Relaxed structures from a DFT study of interstitial Co in Ta3N5 (Cmcm)

They can include metastable forms and reference structures, such as a clean host or a free molecule. Learned potentials proposed many of the starting structures, and made any amorphous part.

A periodic cell (CoN50Ta30, charge +1, net moment 2 μB), relaxed in HSE06 with forces of up to 0.18 eV/Å left:
81
Lattice="0 -10.2616 0 0 0 10.2984 -9.6807 -5.1308 0" pbc="T T T"
Ta -7.768 -11.665 0.59
Ta -3.844 -11.668 0.588
Ta -5.808 -6.499 0.605
Ta -1.936 -6.491 0.608
Ta 0 -1.356 0.604
N -5.81 -12.225 0.747
N -0.002 -7.109 0.748
N -1.939 -1.982 0.749
N -7.765 -7.095 0.752
N -3.864 -7.09 0.753
N -7.807 -9.792 1.221
N -3.827 -9.794 1.217
N -0.006 -9.769 1.206
Co -5.814 -9.436 1.163
N -5.815 -4.647 1.207
N -1.944 -4.64 1.206
N -5.817 -7.713 2.494
N -7.744 -12.691 2.563
Ta -7.806 -8.222 2.583
Ta -3.838 -8.222 2.581
Ta -0.005 -8.245 2.565
N -1.912 -7.537 2.564
Ta -5.823 -3.13 2.569
Ta -1.958 -3.116 2.567
N -3.884 -2.429 2.565
N -0.038 -2.402 2.571
N -7.759 -9.771 3.923
N -3.856 -9.771 3.922
N -0.008 -9.77 3.924
N -5.812 -4.663 3.925
N -1.927 -4.64 3.924
N -5.815 -12.253 4.38
N -7.747 -7.093 4.357
N -3.88 -7.093 4.354
N 0.001 -7.101 4.38
N -1.948 -1.971 4.383
Ta -7.75 -11.627 4.524
Ta -3.873 -11.629 4.521
Ta -1.927 -6.487 4.528
Ta -0.016 -1.356 4.524
Ta -5.812 -6.498 4.57
Ta -7.744 -8.896 5.748
Ta -3.873 -8.896 5.747
Ta -0.007 -8.876 5.755
Ta -5.809 -3.731 5.751
Ta -1.93 -3.744 5.756
N -7.743 -13.406 5.903
N -9.669 -8.272 5.907
N -5.806 -8.282 5.91
N -1.943 -8.273 5.909
N -3.87 -3.146 5.901
N -7.732 -10.739 6.358
N -3.893 -10.739 6.356
N -5.808 -5.619 6.356
N -1.937 -5.599 6.356
N -0.008 -0.468 6.357
N -5.805 -12.969 7.712
N -9.674 -12.944 7.71
Ta -7.733 -12.267 7.708
Ta -3.858 -12.268 7.705
N -7.737 -7.823 7.733
N -3.874 -7.824 7.734
Ta -5.798 -7.134 7.716
Ta -1.912 -7.127 7.711
N -1.935 -2.682 7.706
Ta -0.001 -1.996 7.708
N -7.763 -10.737 9.065
N -3.843 -10.738 9.061
N -9.679 -5.603 9.066
N -5.808 -5.627 9.066
N -1.928 -5.604 9.065
N -7.737 -13.409 9.523
N -1.916 -8.271 9.52
N -3.877 -3.148 9.521
N -0.019 -3.141 9.516
Ta -7.79 -8.877 9.627
Ta -3.835 -8.881 9.624
N -5.807 -8.341 9.586
Ta -9.679 -14.017 9.668
Ta -5.812 -3.762 9.662
Ta -1.944 -3.759 9.669

A periodic cell (CoN50Ta30, net moment 1 μB), relaxed in HSE06 with forces of up to 0.11 eV/Å left:
81
Lattice="0 -10.2616 0 0 0 10.2984 -9.6807 -5.1308 0" pbc="T T T"
Ta -7.699 -11.635 0.592
Ta -3.915 -11.633 0.588
Ta -5.809 -6.522 0.594
Ta -1.915 -6.486 0.606
Ta -0.021 -1.352 0.605
N -5.809 -12.347 0.733
N -9.658 -12.227 0.745
N -7.776 -7.089 0.749
N -1.966 -1.971 0.747
N -3.853 -7.081 0.75
N -7.811 -9.781 1.234
N -3.812 -9.777 1.229
N -0.012 -9.763 1.21
Co -5.807 -9.379 1.175
N -5.817 -4.688 1.22
N -1.932 -4.634 1.209
N -5.816 -7.726 2.498
Ta -9.676 -13.358 2.552
N -7.729 -12.687 2.564
Ta -7.797 -8.216 2.571
Ta -3.843 -8.214 2.573
N -1.9 -7.525 2.562
Ta -5.821 -3.155 2.561
Ta -1.964 -3.096 2.553
N -3.898 -2.423 2.567
N -0.048 -2.386 2.569
N -7.756 -9.771 3.926
N -3.862 -9.771 3.924
N -0.002 -9.765 3.921
N -5.812 -4.675 3.928
N -1.937 -4.635 3.92
N -5.814 -12.262 4.385
N -9.676 -12.226 4.378
N -7.749 -7.091 4.366
N -3.877 -7.088 4.362
N -1.952 -1.965 4.38
Ta -7.743 -11.629 4.525
Ta -3.879 -11.629 4.522
Ta -1.927 -6.481 4.523
Ta -0.014 -1.353 4.52
Ta -5.812 -6.499 4.577
Ta -7.747 -8.893 5.745
Ta -3.87 -8.894 5.745
Ta -0.006 -8.878 5.75
Ta -5.81 -3.735 5.756
Ta -1.931 -3.745 5.75
N -7.745 -13.411 5.903
N -9.673 -8.27 5.906
N -5.806 -8.29 5.911
N -1.941 -8.271 5.907
N -3.87 -3.149 5.901
N -7.726 -10.738 6.356
N -3.892 -10.737 6.354
N -5.809 -5.627 6.36
N -1.927 -5.598 6.355
N -0.012 -0.467 6.357
N -5.805 -12.984 7.696
N -9.678 -12.944 7.708
Ta -7.732 -12.271 7.713
Ta -3.86 -12.271 7.712
N -7.74 -7.825 7.734
N -3.872 -7.825 7.734
Ta -5.798 -7.144 7.724
Ta -1.914 -7.128 7.716
N -1.934 -2.683 7.704
Ta 0 -1.998 7.714
N -7.774 -10.743 9.053
N -3.849 -10.74 9.051
N -5.806 -5.644 9.065
N -1.926 -5.598 9.065
N -0.011 -0.468 9.067
N -7.734 -13.421 9.511
N -1.917 -8.266 9.526
N -3.88 -3.157 9.508
N -0.019 -3.139 9.522
Ta -7.777 -8.884 9.643
Ta -3.848 -8.883 9.641
N -5.808 -8.342 9.579
Ta -9.675 -14.008 9.675
Ta -5.812 -3.774 9.671
Ta -1.949 -3.748 9.677

A periodic cell (CoN50Ta30, charge -1), relaxed in HSE06:
81
Lattice="0 -10.2616 0 0 0 10.2984 -9.6807 -5.1308 0" pbc="T T T"
Ta -7.695 -11.606 0.616
Ta -3.924 -11.609 0.614
Ta -5.81 -6.547 0.584
Ta -1.916 -6.476 0.61
Ta -0.028 -1.341 0.61
N -5.811 -12.328 0.735
N -9.65 -12.211 0.762
N -7.796 -7.05 0.752
N -3.84 -7.04 0.756
N -1.981 -1.956 0.763
Co -5.814 -9.182 1.085
N -7.798 -9.771 1.247
N -3.839 -9.767 1.239
N -0.024 -9.747 1.218
N -5.83 -4.674 1.229
N -1.924 -4.619 1.218
N -5.819 -7.697 2.507
N -7.729 -12.674 2.577
Ta -7.769 -8.225 2.572
Ta -3.878 -8.227 2.577
Ta -0.004 -8.213 2.558
N -1.908 -7.519 2.573
Ta -5.826 -3.146 2.567
Ta -1.961 -3.084 2.559
N -3.903 -2.409 2.578
N -0.048 -2.379 2.577
N -7.781 -9.763 3.946
N -3.843 -9.764 3.945
N 0 -9.756 3.928
N -5.811 -4.66 3.934
N -1.948 -4.627 3.927
N -9.679 -12.216 4.386
N -5.818 -12.249 4.399
N -7.751 -7.082 4.382
N -3.883 -7.079 4.38
N -1.955 -1.956 4.389
Ta -7.746 -11.617 4.539
Ta -3.882 -11.619 4.536
Ta -1.937 -6.478 4.522
Ta -0.012 -1.348 4.52
Ta -5.816 -6.483 4.583
Ta -7.754 -8.878 5.758
Ta -3.875 -8.88 5.759
Ta -0.011 -8.872 5.758
Ta -5.815 -3.726 5.769
Ta -1.939 -3.74 5.759
N -7.75 -13.402 5.913
N -5.811 -8.283 5.924
N -1.939 -8.259 5.914
N -3.875 -3.141 5.91
N -0.004 -3.129 5.913
N -7.726 -10.726 6.37
N -3.904 -10.726 6.368
N -5.818 -5.615 6.364
N -1.929 -5.589 6.362
N -0.019 -0.458 6.363
N -5.81 -12.967 7.703
N -9.678 -12.933 7.715
Ta -7.734 -12.262 7.729
Ta -3.868 -12.262 7.73
N -7.757 -7.802 7.731
N -3.865 -7.801 7.731
Ta -5.801 -7.134 7.747
Ta -1.917 -7.115 7.73
N -1.944 -2.674 7.712
Ta -0.007 -1.986 7.727
N -7.778 -10.734 9.068
N -3.85 -10.732 9.062
N -5.799 -5.621 9.053
N -1.92 -5.58 9.072
N -0.029 -0.449 9.072
N -7.738 -13.415 9.517
N -1.913 -8.241 9.541
N -3.886 -3.148 9.518
N -0.033 -3.11 9.535
N -5.813 -8.338 9.562
Ta -7.763 -8.871 9.655
Ta -3.87 -8.874 9.654
Ta -0.001 -8.86 9.687
Ta -5.818 -3.77 9.7
Ta -1.949 -3.729 9.69

A periodic cell (CoN50Ta30, charge -1), relaxed in HSE06 with forces of up to 0.20 eV/Å left:
81
Lattice="0 -10.2616 0 0 0 10.2984 -9.6807 -5.1308 0" pbc="T T T"
Ta -7.705 -11.625 0.602
Ta -3.916 -11.623 0.603
Ta -5.806 -6.507 0.598
Ta -1.917 -6.469 0.614
Ta -0.02 -1.342 0.615
N -5.811 -12.327 0.748
N -9.669 -12.213 0.753
N -7.775 -7.069 0.76
N -3.857 -7.062 0.761
N -1.962 -1.956 0.76
N -7.812 -9.768 1.235
N -3.816 -9.762 1.232
N -0.013 -9.748 1.217
Co -5.811 -9.347 1.18
N -5.832 -4.668 1.229
N -1.939 -4.619 1.216
N -5.816 -7.717 2.501
N -7.74 -12.672 2.571
Ta -7.795 -8.202 2.579
Ta -3.845 -8.201 2.585
Ta 0 -8.21 2.562
N -1.91 -7.509 2.577
Ta -5.828 -3.134 2.57
Ta -1.966 -3.078 2.561
N -3.893 -2.41 2.575
N -0.043 -2.371 2.579
N -7.761 -9.758 3.933
N -3.873 -9.759 3.932
N -0.015 -9.749 3.928
N -5.82 -4.657 3.934
N -1.941 -4.618 3.927
N -5.817 -12.248 4.397
N -7.747 -7.076 4.369
N -3.883 -7.074 4.372
N -0.005 -7.08 4.392
N -1.945 -1.948 4.387
Ta -7.745 -11.618 4.529
Ta -3.882 -11.623 4.526
Ta -1.926 -6.465 4.527
Ta -0.015 -1.341 4.525
Ta -5.812 -6.481 4.587
Ta -7.758 -8.878 5.756
Ta -3.884 -8.88 5.755
Ta -0.013 -8.863 5.76
Ta -5.811 -3.715 5.768
Ta -1.939 -3.726 5.766
N -7.76 -13.397 5.905
N -9.673 -8.252 5.902
N -5.811 -8.277 5.913
N -1.952 -8.257 5.913
N -3.874 -3.133 5.896
N -7.73 -10.726 6.361
N -3.889 -10.728 6.359
N -5.811 -5.612 6.369
N -1.927 -5.583 6.366
N -0.01 -0.455 6.367
N -5.816 -12.978 7.699
Ta -7.736 -12.267 7.717
Ta -3.865 -12.266 7.719
N -7.743 -7.817 7.746
N -3.88 -7.816 7.743
N -0.012 -7.801 7.712
Ta -5.809 -7.132 7.741
Ta -1.923 -7.117 7.722
N -1.933 -2.675 7.714
Ta -0.009 -1.987 7.723
N -7.782 -10.734 9.057
N -3.85 -10.732 9.056
N -5.797 -5.625 9.071
N -1.93 -5.582 9.075
N -0.015 -0.452 9.078
N -7.748 -13.401 9.52
N -1.929 -8.255 9.532
N -3.883 -3.133 9.533
N -0.016 -3.124 9.544
Ta -7.79 -8.875 9.645
Ta -3.849 -8.875 9.649
N -5.812 -8.334 9.599
Ta -9.678 -13.986 9.684
Ta -5.815 -3.75 9.683
Ta -1.957 -3.726 9.679

A periodic cell (CoN50Ta30, charge +3, net moment 2 μB), relaxed in HSE06 with forces of up to 0.13 eV/Å left:
81
Lattice="0 -10.2616 0 0 0 10.2984 -9.6807 -5.1308 0" pbc="T T T"
Co -5.808 -10.26 0.004
Ta -9.653 -6.475 0.634
Ta -1.966 -6.496 0.636
N -5.814 -12.135 0.738
Ta -3.772 -11.75 0.665
N -3.879 -7.161 0.723
N -7.738 -7.149 0.716
Ta -5.796 -6.486 0.659
Ta -7.843 -11.721 0.755
N -0.051 -7.103 0.78
N -1.884 -1.96 0.792
N -4.228 -9.819 1.141
N -9.655 -14.904 1.221
N -7.705 -9.794 1.202
N -5.798 -4.618 1.208
N -1.959 -4.649 1.211
N -7.754 -12.704 2.571
Ta -7.754 -8.282 2.584
Ta -3.924 -8.286 2.574
Ta -0.059 -8.28 2.609
N -9.655 -7.583 2.581
N -1.974 -7.624 2.567
N -5.826 -7.53 2.563
Ta -5.806 -3.138 2.615
Ta -1.905 -3.147 2.605
N -3.863 -2.463 2.559
N -9.673 -14.911 3.948
N -7.731 -9.784 3.95
N -3.827 -9.794 3.906
N -1.922 -4.661 3.934
N -5.803 -4.644 3.934
N -5.814 -12.238 4.383
N -7.744 -7.12 4.394
N -3.888 -7.133 4.364
N -0.007 -7.107 4.38
N -1.932 -1.99 4.378
Ta -3.866 -11.645 4.542
Ta -9.674 -6.508 4.543
Ta -5.816 -6.51 4.535
Ta -1.946 -6.512 4.535
Ta -7.753 -11.633 4.569
Ta -3.863 -8.888 5.735
Ta -9.669 -14.009 5.769
Ta -7.749 -8.876 5.762
Ta -1.941 -3.751 5.761
Ta -5.799 -3.749 5.769
N -7.727 -13.387 5.94
N -5.801 -8.282 5.921
N -1.927 -8.283 5.925
N -3.871 -3.139 5.91
N -0.002 -3.139 5.926
N -7.788 -10.726 6.398
N -3.884 -10.736 6.355
N -5.813 -5.614 6.371
N -1.942 -5.61 6.356
N -0.012 -0.467 6.37
N -5.789 -12.99 7.741
N -9.641 -12.897 7.738
Ta -7.692 -12.234 7.73
Ta -3.861 -12.238 7.719
N -7.752 -7.796 7.746
N -3.861 -7.816 7.734
Ta -5.809 -7.121 7.689
Ta -1.875 -7.109 7.695
N -1.96 -2.676 7.724
Ta -0.03 -1.981 7.699
N -3.909 -10.726 9.103
N -9.655 -5.61 9.093
N -5.817 -5.641 9.097
N -1.96 -5.616 9.084
N -7.388 -10.701 9.163
Ta -3.772 -8.799 9.549
N -1.883 -8.286 9.525
N -0.05 -3.168 9.512
N -7.737 -13.36 9.581
Ta -7.842 -8.77 9.638
N -5.801 -8.385 9.567
Ta -5.82 -3.773 9.645
N -3.877 -3.11 9.588
Ta -9.65 -14.025 9.669
Ta -1.962 -3.783 9.67

A periodic cell (CoN50Ta30, charge +2, net moment 3 μB), relaxed in HSE06 with forces of up to 0.21 eV/Å left:
81
Lattice="0 -10.2616 0 0 0 10.2984 -9.6807 -5.1308 0" pbc="T T T"
Ta -7.783 -11.681 0.576
Ta -3.83 -11.68 0.572
Ta -9.675 -6.484 0.606
Ta -5.806 -6.493 0.619
Ta -1.941 -6.486 0.61
N -5.81 -12.209 0.742
N -7.768 -7.106 0.757
N -3.858 -7.098 0.758
N -0.007 -7.109 0.752
N -1.935 -1.984 0.753
N -7.732 -9.789 1.22
N -3.895 -9.788 1.218
N -0.001 -9.769 1.205
Co -5.814 -9.516 1.198
N -5.814 -4.64 1.203
N -1.948 -4.639 1.205
N -5.815 -7.73 2.486
Ta -9.679 -13.377 2.568
N -7.744 -12.688 2.558
Ta -7.83 -8.203 2.596
Ta -3.814 -8.202 2.596
N -1.908 -7.539 2.57
Ta -5.822 -3.124 2.571
Ta -1.964 -3.116 2.569
N -3.884 -2.425 2.561
N -0.042 -2.404 2.576
N -7.773 -9.769 3.919
N -3.843 -9.769 3.919
N -0.01 -9.769 3.925
N -5.811 -4.66 3.925
N -1.923 -4.639 3.925
N -5.815 -12.255 4.378
N -7.745 -7.089 4.353
N -3.882 -7.088 4.352
N -0.001 -7.102 4.382
N -1.947 -1.971 4.383
Ta -7.753 -11.631 4.519
Ta -3.872 -11.632 4.518
Ta -1.924 -6.481 4.533
Ta -0.02 -1.351 4.531
Ta -5.812 -6.49 4.579
Ta -7.74 -8.895 5.736
Ta -3.874 -8.895 5.736
Ta -5.809 -3.731 5.749
Ta -0.007 -8.873 5.751
Ta -1.928 -3.741 5.752
N -7.745 -13.404 5.9
N -9.664 -8.267 5.91
N -5.806 -8.277 5.914
N -1.948 -8.269 5.913
N -3.869 -3.143 5.899
N -7.722 -10.735 6.349
N -3.904 -10.735 6.349
N -5.809 -5.624 6.365
N -1.929 -5.597 6.359
N -0.016 -0.466 6.36
N -5.806 -12.968 7.71
N -9.674 -12.937 7.708
Ta -7.736 -12.26 7.694
Ta -3.86 -12.262 7.691
Ta -5.8 -7.129 7.725
Ta -1.899 -7.118 7.703
N -1.935 -2.676 7.706
Ta -0.018 -1.987 7.699
N -7.73 -7.832 7.753
N -3.881 -7.83 7.752
N -7.819 -10.738 9.059
N -3.787 -10.739 9.057
N -9.668 -5.606 9.068
N -5.81 -5.636 9.08
N -1.938 -5.606 9.067
N -7.736 -13.397 9.526
N -1.904 -8.276 9.522
N -3.88 -3.136 9.524
N -0.032 -3.147 9.518
Ta -7.833 -8.872 9.572
Ta -3.792 -8.875 9.572
N -5.805 -8.386 9.647
Ta -9.67 -14.023 9.668
Ta -5.813 -3.756 9.66
Ta -1.955 -3.764 9.669

A periodic cell (CoN50Ta30, charge +3, net moment 4 μB), relaxed in DD-RSH-CAM with forces of up to 0.12 eV/Å left:
81
Lattice="0 -10.2616 0 0 0 10.2984 -9.6807 -5.1308 0" pbc="T T T"
Co -5.808 -10.259 0.006
Ta -9.647 -6.484 0.635
Ta -5.804 -6.497 0.635
Ta -1.963 -6.486 0.641
Ta -7.857 -11.741 0.733
Ta -3.751 -11.74 0.724
N -7.741 -7.172 0.709
N -3.878 -7.17 0.705
N -5.808 -12.163 0.765
N -0.061 -7.094 0.788
N -1.873 -1.971 0.792
N -9.658 -14.908 1.214
N -7.545 -9.803 1.172
N -4.08 -9.802 1.172
N -5.806 -4.638 1.217
N -1.969 -4.647 1.217
N -7.764 -12.72 2.564
Ta -7.726 -8.294 2.576
Ta -3.91 -8.296 2.573
Ta -0.066 -8.286 2.611
N -9.647 -7.599 2.578
N -1.978 -7.611 2.572
N -5.812 -7.535 2.556
Ta -1.89 -3.152 2.614
Ta -5.815 -3.136 2.598
N -3.857 -2.45 2.563
N -7.754 -9.793 3.929
N -3.86 -9.793 3.929
N -0.002 -9.788 3.942
N -1.925 -4.658 3.941
N -5.8 -4.646 3.934
N -5.812 -12.239 4.373
N -7.737 -7.128 4.38
N -3.882 -7.127 4.383
N -0.01 -7.115 4.377
N -1.932 -1.986 4.38
Ta -9.669 -6.513 4.536
Ta -5.807 -6.506 4.538
Ta -1.948 -6.51 4.54
Ta -7.751 -11.644 4.56
Ta -3.87 -11.644 4.558
Ta -7.745 -8.877 5.746
Ta -3.864 -8.877 5.744
Ta -9.667 -14.01 5.764
Ta -5.808 -3.753 5.767
Ta -1.946 -3.746 5.768
N -7.732 -13.394 5.921
N -5.803 -8.282 5.931
N -1.924 -8.275 5.928
N -3.878 -3.131 5.924
N -0.002 -3.142 5.924
N -7.755 -10.728 6.375
N -3.861 -10.727 6.376
N -5.815 -5.612 6.37
N -1.932 -5.602 6.362
N -0.009 -0.47 6.363
N -5.803 -12.985 7.748
N -9.637 -12.91 7.732
Ta -7.705 -12.224 7.731
Ta -3.889 -12.227 7.728
N -7.758 -7.809 7.741
N -3.851 -7.8 7.74
Ta -5.8 -7.123 7.706
Ta -1.868 -7.103 7.693
N -1.968 -2.66 7.726
Ta -0.045 -1.976 7.689
N -7.536 -10.718 9.133
N -4.069 -10.717 9.133
N -9.647 -5.612 9.087
N -5.809 -5.62 9.088
N -1.957 -5.613 9.091
N -5.807 -8.357 9.54
N -1.873 -8.295 9.517
N -0.061 -3.157 9.512
N -7.737 -13.351 9.6
Ta -7.864 -8.78 9.579
Ta -3.758 -8.78 9.57
N -3.875 -3.087 9.596
Ta -9.652 -14.035 9.663
Ta -5.811 -3.762 9.67
Ta -1.968 -3.774 9.669

A periodic cell (CoN50Ta30, charge +2, net moment 1 μB), relaxed in DD-RSH-CAM with forces of up to 0.14 eV/Å left:
81
Lattice="0 -10.2616 0 0 0 10.2984 -9.6807 -5.1308 0" pbc="T T T"
Ta -7.801 -11.666 0.569
Ta -3.812 -11.664 0.568
Ta -9.674 -6.481 0.601
Ta -5.805 -6.509 0.635
Ta -1.94 -6.483 0.604
N -7.762 -7.094 0.767
N -3.865 -7.083 0.767
N -0.021 -7.115 0.752
N -1.921 -1.99 0.753
N -5.809 -11.953 0.854
N -7.785 -9.781 1.215
N -3.848 -9.778 1.208
N -0.009 -9.768 1.202
N -5.808 -4.592 1.151
N -1.939 -4.638 1.202
Co -5.818 -9.828 1.378
N -5.813 -7.816 2.427
N -7.751 -12.712 2.553
Ta -0.002 -8.254 2.566
Ta -7.835 -8.21 2.584
Ta -3.81 -8.214 2.583
N -1.911 -7.537 2.572
Ta -5.822 -3.126 2.588
Ta -1.962 -3.124 2.566
N -3.874 -2.443 2.558
N -0.038 -2.401 2.578
N -7.751 -9.778 3.915
N -3.853 -9.777 3.915
N -0.008 -9.771 3.928
N -5.811 -4.659 3.912
N -1.928 -4.641 3.928
N -7.731 -7.092 4.34
N -3.894 -7.091 4.34
N -5.814 -12.259 4.374
N -0.004 -7.103 4.38
N -1.941 -1.974 4.385
Ta -7.76 -11.635 4.516
Ta -3.86 -11.637 4.515
Ta -1.928 -6.485 4.526
Ta -0.013 -1.356 4.526
Ta -5.81 -6.48 4.6
Ta -7.745 -8.895 5.734
Ta -3.87 -8.896 5.732
Ta -0.006 -8.879 5.753
Ta -5.811 -3.72 5.751
Ta -1.93 -3.746 5.754
N -7.747 -13.403 5.901
N -9.666 -8.266 5.908
N -5.807 -8.275 5.914
N -1.947 -8.269 5.911
N -3.869 -3.141 5.899
N -7.733 -10.735 6.343
N -3.895 -10.734 6.344
N -5.81 -5.614 6.36
N -1.938 -5.6 6.357
N -0.005 -0.468 6.359
N -5.807 -12.959 7.693
N -9.671 -12.932 7.716
Ta -3.857 -12.252 7.694
Ta -7.74 -12.25 7.697
N -7.734 -7.83 7.739
N -3.878 -7.826 7.736
Ta -5.799 -7.152 7.715
Ta -1.91 -7.121 7.703
N -1.94 -2.674 7.712
Ta -0.006 -1.992 7.704
N -7.798 -10.725 9.053
N -3.806 -10.726 9.052
N -9.66 -5.6 9.067
N -5.814 -5.631 9.058
N -1.952 -5.6 9.067
N -7.722 -13.381 9.544
N -1.918 -8.272 9.52
N -3.895 -3.121 9.538
N -0.019 -3.142 9.516
Ta -7.802 -8.865 9.601
Ta -3.823 -8.866 9.593
N -5.805 -8.317 9.611
Ta -5.814 -3.805 9.6
Ta -9.679 -14.016 9.666
Ta -1.949 -3.757 9.667

A periodic cell (CoN50Ta30, charge +2, net moment 3 μB), relaxed in DD-RSH-CAM with forces of up to 0.10 eV/Å left:
81
Lattice="0 -10.2616 0 0 0 10.2984 -9.6807 -5.1308 0" pbc="T T T"
Ta -7.755 -11.651 0.569
Ta -3.857 -11.647 0.564
Ta -5.809 -6.501 0.58
Ta -1.922 -6.487 0.575
Ta -0.013 -1.354 0.579
N -7.753 -7.105 0.748
N -3.872 -7.105 0.741
N -0.004 -7.09 0.736
N -1.938 -1.965 0.736
N -5.808 -12.176 0.812
N -7.534 -9.777 1.22
N -4.091 -9.776 1.22
N -0.02 -9.768 1.179
N -5.809 -4.644 1.171
N -1.927 -4.64 1.18
N -7.755 -12.724 2.543
Co -5.81 -10.205 2.531
Ta -0.002 -8.254 2.545
Ta -7.802 -8.166 2.549
Ta -3.842 -8.166 2.55
N -1.925 -7.561 2.544
N -5.812 -7.548 2.549
Ta -5.822 -3.16 2.546
Ta -1.965 -3.125 2.543
N -3.872 -2.458 2.546
N -0.023 -2.423 2.545
N -7.545 -9.78 3.861
N -4.075 -9.779 3.86
N -0.009 -9.768 3.911
N -5.806 -4.642 3.93
N -1.927 -4.639 3.911
N -5.812 -12.179 4.287
N -7.758 -7.106 4.347
N -3.87 -7.104 4.351
N -0.002 -7.091 4.356
N -1.943 -1.964 4.355
Ta -7.755 -11.64 4.521
Ta -3.864 -11.642 4.521
Ta -5.811 -6.505 4.506
Ta -1.92 -6.482 4.517
Ta -0.021 -1.35 4.516
Ta -0.002 -8.879 5.745
Ta -1.938 -3.749 5.743
Ta -7.744 -8.865 5.757
Ta -3.878 -8.864 5.754
Ta -5.811 -3.766 5.752
N -7.732 -13.38 5.879
N -9.676 -8.276 5.88
N -1.94 -8.28 5.881
N -5.808 -8.241 5.883
N -3.883 -3.117 5.877
N -7.796 -10.719 6.329
N -3.823 -10.718 6.329
N -9.669 -5.601 6.342
N -1.952 -5.602 6.341
N -5.815 -5.593 6.352
N -9.677 -12.949 7.695
N -5.805 -12.912 7.704
Ta -7.738 -12.245 7.697
Ta -3.856 -12.245 7.693
N -7.736 -7.841 7.688
N -3.877 -7.84 7.688
Ta -9.675 -7.132 7.698
Ta -5.798 -7.128 7.687
Ta -1.923 -7.133 7.697
N -1.934 -2.689 7.694
N -9.667 -5.601 9.046
N -5.809 -5.593 9.045
N -1.946 -5.602 9.044
N -7.805 -10.72 9.064
N -3.811 -10.72 9.062
N -7.735 -13.379 9.519
N -9.672 -8.275 9.512
N -1.944 -8.277 9.51
N -5.809 -8.247 9.502
N -3.879 -3.117 9.516
Ta -7.736 -8.873 9.649
Ta -3.889 -8.87 9.648
Ta -0.01 -8.881 9.645
Ta -5.81 -3.763 9.636
Ta -1.932 -3.751 9.647

A periodic cell (CoN50Ta30, charge +1, net moment 2 μB), relaxed in DD-RSH-CAM with forces of up to 0.20 eV/Å left:
81
Lattice="0 -10.2616 0 0 0 10.2984 -9.6807 -5.1308 0" pbc="T T T"
Ta -7.778 -11.66 0.589
Ta -3.835 -11.663 0.587
Ta -9.678 -6.488 0.604
Ta -5.809 -6.497 0.61
Ta -1.94 -6.492 0.607
N -0.008 -7.113 0.746
N -1.935 -1.987 0.746
N -5.811 -12.201 0.751
N -7.762 -7.102 0.754
N -3.867 -7.096 0.754
N -7.849 -9.79 1.22
N -3.784 -9.792 1.217
N -0.003 -9.772 1.205
Co -5.815 -9.49 1.189
N -5.815 -4.641 1.201
N -1.947 -4.643 1.204
N -5.818 -7.701 2.504
N -7.747 -12.691 2.559
Ta -7.808 -8.224 2.586
Ta -3.838 -8.223 2.585
Ta -0.007 -8.247 2.564
N -1.913 -7.537 2.566
Ta -5.823 -3.124 2.566
Ta -1.956 -3.118 2.566
N -3.883 -2.429 2.561
N -0.039 -2.402 2.572
N -7.748 -9.774 3.926
N -3.866 -9.775 3.924
N -0.006 -9.77 3.923
N -5.812 -4.659 3.921
N -1.928 -4.641 3.922
N -5.815 -12.256 4.376
N -7.747 -7.093 4.359
N -3.881 -7.092 4.356
N -0.001 -7.101 4.379
N -1.948 -1.972 4.381
Ta -7.751 -11.632 4.523
Ta -3.872 -11.633 4.521
Ta -1.929 -6.486 4.528
Ta -0.014 -1.355 4.525
Ta -5.812 -6.492 4.568
Ta -7.744 -8.89 5.749
Ta -3.871 -8.892 5.748
Ta -5.809 -3.738 5.748
Ta -0.004 -8.878 5.754
Ta -1.931 -3.746 5.755
N -7.741 -13.407 5.903
N -9.67 -8.271 5.907
N -5.805 -8.278 5.914
N -1.94 -8.272 5.909
N -3.871 -3.147 5.901
N -7.737 -10.735 6.354
N -3.888 -10.736 6.353
N -5.808 -5.62 6.36
N -1.936 -5.599 6.356
N -0.009 -0.467 6.357
N -5.805 -12.967 7.709
N -9.672 -12.942 7.708
Ta -7.732 -12.266 7.704
Ta -3.858 -12.268 7.701
N -7.736 -7.822 7.734
N -3.872 -7.823 7.736
Ta -5.797 -7.135 7.722
Ta -1.911 -7.127 7.71
N -1.935 -2.68 7.705
Ta 0 -1.996 7.707
N -7.757 -10.737 9.061
N -3.851 -10.738 9.058
N -9.676 -5.603 9.067
N -5.809 -5.62 9.073
N -1.931 -5.605 9.066
N -7.737 -13.404 9.522
N -1.916 -8.273 9.517
N -3.875 -3.144 9.519
N -0.018 -3.141 9.513
Ta -7.792 -8.88 9.627
Ta -3.833 -8.885 9.624
N -5.806 -8.339 9.583
Ta -9.68 -14.018 9.667
Ta -5.812 -3.752 9.658
Ta -1.943 -3.759 9.668
